Li3LaBi2 (space group P-3m1), +2% biaxial strain in the (0001) plane by PBE+D3(BJ) -> lowest zone-center optical phonon frequency (negative if imaginary) 63.07 cm^-1
Co3Cu3Sn2 (space group Pmm2), +1.2% uniaxial strain along [100] by GGA-PBEsol -> longest Cu–neighbour distance in the first coordination sphere 2.847 angstrom, mean transverse normal strain -0.377 %
PdAu (space group R-3m), +1% biaxial strain in the (0001) plane, other dimensions held by SCAN -> electronic density of states near the Fermi level (within about 0.2 eV) 0.614 states/eV per atom, ⟨vF⟩ 5.257 10⁵ m/s
double perovskite MoFeBa2O6, +1.5% strain applied along the [111] axis by GGA-PBEsol -> magnetic moment per atom 0.40 μB/atom; vs experiment: unstrained MoFeBa2O6 (Fm-3m): saturation moment per atom 0.36 μB (powder, SQUID magnetometry)